Calculated properties

Crystal  Space group  System  Method  Result  measured
ordered AlP0.2As0.8  R3m  (0001) in-plane biaxial strain of +1%, no out-of-plane cell relaxation  revTPSS  hole mass (harmonic mean over directions) 0.277 m_e; energy relative to the unstrained cell 2.531 meV/atom; mean in-plane stress, positive in tension 1.794 GPa  -
rock-salt SrTe  Fm-3m  -2.4% biaxial strain in the (111) plane  PBE0  computed band gap 2.88 eV  unstrained SrTe (Fm-3m): smallest direct gap = 3.6 eV (optical spectroscopy)